First-principles data

Within DD-RSH-CAM, Rb2Sc2F4Br3Cl (#107) (-3% biaxial strain in the (001) plane) is found to have a calculated E_g of 7.75 eV.
Within HSE, SnPtS3Se (#8) is found to have a calculated E_g of 1.27 eV.
Within SOGGA11-X, tungsten(IV) oxide (#160) is found to have a calculated E_g of 3.14 eV.
Experiment gives unstrained ZnGeN2 (Pna21) a band gap of 3.2 eV (powder, diffuse reflectance at room temperature). Within DD-RSH-CAM, ZnGeN2 (R-3m) (on the lattice of ZnSiN2) is found to have a calculated E_g of 3.37 eV.
Mg2Ge2P3Sb (#5) was studied in HISS+SOC, where its calculated E_g equals 1.86 eV.
Within HSE12s, ZrCo3B (Pm-3m) is found to have a calculated E_g of 0.00 eV.
Sn3TeSe8 (#166) (+1.5% shear strain between [11-20] and [0001]) was studied in HISS (remark: doubtful), where its calculated E_g equals 0.40 eV.
When TaAl3 (I4/mmm) is measured, the band gap is 0 eV (metallic, no gap). TaAl3 (Pm-3m) was studied in HSE, where its calculated E_g equals 0.00 eV.
Within evGW0@PBEsol, Al5AsSb4 (#82) (at 1 GPa) is found to have a calculated E_g of 1.66 eV.
When unstrained LiO (P63/mmc) is measured, the optical gap is 3.0 eV (powder, 295 K, UV/Vis diffuse reflectance). Within GGA-PBEsol, hexagonal dilithium peroxide (+4.5% shear strain between [0001] and [11-20]) is found to have a calculated E_g of 2.21 eV.
As measured, BaTa2O6 (orthorhombic) has a band gap of 4.1 eV. Within TASK, barium metatantalate (#12) is found to have a calculated E_g of 5.06 eV.
Within GGA-PBEsol, AgNa2BiBr6 (#146) is found to have a calculated E_g of 2.08 eV.
Within N12-SX, LuC8 (#191) is found to have a calculated E_g of 0.00 eV.
BaSr5Si2O10 (#42) (-3.6% biaxial strain in the (001) plane) was studied in HISS+SOC, where its calculated E_g equals 6.13 eV.
Within MS2, ScInAl2N4 (#10) (at 2 GPa) is found to have a calculated E_g of 2.16 eV.
Within r²SCAN, Ga4Sb3P (P-43m) (-3% uniaxial strain along [111]) (remark: doubtful: the gap is so narrow that the bands may be crossed or inverted) is found to have a calculated E_g of 0.02 eV.